Computed values

Crystal & Symmetry & Case & Method & Remark & Result & observed \\
\hline
perovskite-type BLaRh$_3$ & - & B-site C (C$_{\mathrm{B}}$), substitution level 1/8 & SevenNet-l3i5 (machine-learned potential) & - & substitution energy 1.42 eV & - \\
HfPt$_2$S$_2$Se$_3$Te & Cm & - & r²SCAN+D3(BJ) & - & V/N 22.8 A^3/atom & - \\
Cd$_3$SSe$_2$(001) surface & Immm & film thickness 17.7 Å & PBEsol & - & surface formation energy 0.55 J m-2 & - \\
Au$_3$In$_2$Sb & C2/m & - & PBEsol & - & V/N 21.0 A^3/atom & - \\
tetragonal rutile O$_2$V & - & - & PET-OMAD-S (machine-learned potential) & - & V/N 9.5 A^3/atom & volume 9.77 Å³/atom (diffraction) \\
L12 Co$_3$Nb(111) surface & Pm-3m & film thickness 8.3 Å & MACE-MPA-0 (machine-learned potential) & - & surface formation energy 2.23 J m-2 & - \\
NbP$_2$Ta & P-6m2 & - & PBE & doubtful & density of states within about 0.2 eV of the Fermi energy 0.175 states/eV per atom & - \\
4H-CdI$_2$ & P6$_3$mc & nanosheet, 1L nanosheet & r²SCAN+D3(BJ) & - & valence band maximum below the vacuum level 6.65 eV & - \\
Ba$_2$O$_6$SnZr & P4/mmm & Zr-site In (In$_{\mathrm{Zr}}$), substitution level 1/4 & HSE06 & doubtful & M$_{tot}$ per cell 0.008 Bohr magnetons; largest local magnetic moment (spin contribution) 0.063 Bohr magnetons & - \\
W2Ag & Fmmm & - & r²SCAN+rVV10 & - & V/N 16.0 A^3/atom & - \\
W3MoS2Se6 & P3m1 & neutral Mo-on-W antisite (site 3 of 3), 36-atom cell, from the pure elements & PBEsol & doubtful: it includes the strain energy of another functional's geometry & formation energy E$_f$ -0.34 eV & - \\
TiSiO4 & Cmmm & (100) surface, 12.5 Å film & PBEsol & - & mean nearest-neighbour distance 1.785 Å; slab thickness between the outermost nuclei 12.07 Å; shortest interatomic distance 1.685 Å & - \\
Pb$_2$Se$_2$SnTe(100) surface & Immm & film thickness 4.3 Å & r2SCAN & doubtful: it includes the strain energy of another functional's geometry & surface formation energy 0.17 J m-2 & - \\
C$_2$GeSi & P3m1 & C-site As (As$_{\mathrm{C}}$) (next to 3 Si), substitution level 1/18 & PBE+D3(BJ) & - & a-axis lattice constant 3.203 Å; average bond length at the dopant site (3 nearest neighbors) 2.281 Å & - \\
BaCaTi2O6 & P4/mmm, tetragonal & - & PBE & - & V/N 12.4 A^3/atom & - \\
AsIn$_3$P$_2$ & P3m1 & - & r2SCAN & doubtful: it includes the strain energy of another functional's geometry & E$_f$ -0.36 eV per atom & - \\
AuHf$_2$ & I4/mmm & neutral H interstitial (H$_{\mathrm{i}}$), (001) biaxial strain ε = -0.75%, 27-atom cell, Hf-rich limit & PET-OMAD-S (machine-learned potential) & - & formation energy E$_f$ -0.58 eV & - \\
rock-salt NZr(001) surface & Fm-3m & film thickness 9.1 Å & WC & doubtful: it includes the strain energy of another functional's geometry & surface formation energy 1.67 J m-2 & - \\
Li$_4$O$_4$Si & Cmcm & - & LDA & - & V/N 8.7 A^3/atom & - \\
I$_3$PbTl(110) surface & Cmcm & film thickness 17.5 Å & r²SCAN+rVV10 & - & computed lowest direct band-gap energy E$_{dir}$ 2.691 eV & bulk I3PbTl (Cmcm): band gap 2.3 eV \\
2H-I$_2$Pb & - & nanosheet, 2 layers thick & RPBE & - & valence band maximum below the vacuum level 6.22 eV & - \\
CdO$_2$Zn(110) surface & P4/mmm & film thickness 6.9 Å & PBEsol+D4 & - & surface formation energy 0.78 J m-2 & - \\
Al$_2$AsP & P-4m2 & - & PBEsol & - & a-axis lattice constant 3.945 Å; unit cell dimension c 5.580 Å & - \\
Al$_4$CuTi & I4/mmm & - & r²SCAN+rVV10 & doubtful & density of states within about 0.4 eV of the Fermi energy 0.688 states/eV per atom & - \\